{"formula": "Nb2Te3", "sg": "C2/m", "xc": "r²SCAN", "remark": "doubtful: it includes the strain energy of another functional's geometry", "enthalpy of formation [eV/atom]": -0.50}
{"formula": "SeTeZr", "sg": "P6_3mc", "case": "2D slab, 1 ML", "xc": "HSE06+D3(BJ)", "remark": "doubtful: it includes the strain energy of another functional's geometry", "enthalpy of formation [eV/atom]": -1.10}
{"formula": "Zr3Pt2NiGe3", "sg": "Imm2", "xc": "LDA", "remark": "doubtful: it includes the strain energy of another functional's geometry", "enthalpy of formation [eV/atom]": -0.96}
{"formula": "LiNaSSe3V2", "sg": "C2/m", "xc": "r2SCAN+D3(BJ)", "remark": "doubtful: it includes the strain energy of another functional's geometry", "enthalpy of formation [eV/atom]": -1.12}
{"formula": "Au3Sc3Sn2Zn", "sg": "Amm2", "xc": "r²SCAN", "enthalpy of formation [eV/atom]": -0.71}
{"formula": "BiBrCa4Te2", "sg": "I4/mmm", "xc": "GAM", "remark": "doubtful: it includes the strain energy of another functional's geometry", "enthalpy of formation [eV/atom]": -1.08}
{"formula": "CsGaP", "sg": "Immm", "xc": "r²SCAN", "enthalpy of formation [eV/atom]": -0.49}
{"formula": "Br3IO3W2", "sg": "Cm", "xc": "r2SCAN+rVV10", "enthalpy of formation [eV/atom]": -1.47}
{"formula": "Au5Ga2PbSn", "sg": "Cm", "xc": "optPBE-vdW", "enthalpy of formation [eV/atom]": -0.15}
{"formula": "IrLaSb", "sg": "P-62m", "xc": "GGA-PBEsol", "enthalpy of formation [eV/atom]": -0.82}
{"formula": "Co3Ge4NbNiW3", "sg": "Pm", "xc": "HSE", "enthalpy of formation [eV/atom]": 0.01}
{"formula": "CoTi", "sg": "Pnma", "observed": "CoTi (Pm-3m): formation enthalpy -0.428 eV/atom (298 K, direct synthesis calorimetry)", "xc": "GGA-PBEsol", "enthalpy of formation [eV/atom]": -0.39}
{"formula": "Mo5Ni4Ru6Ta", "sg": "Fmm2", "xc": "r²SCAN", "enthalpy of formation [eV/atom]": 0.05}
{"formula": "Co6Pd", "sg": "R-3m", "xc": "PET-OMat-S (machine-learned potential)", "enthalpy of formation [eV/atom]": 0.07}
{"formula": "BaCu2SnS4", "sg": "P3121", "xc": "HSE", "remark": "doubtful: it includes the strain energy of another functional's geometry", "enthalpy of formation [eV/atom]": -0.95}
{"formula": "Ni2PTe2", "sg": "P6_3/mmc", "xc": "rVV10", "enthalpy of formation [eV/atom]": -0.19}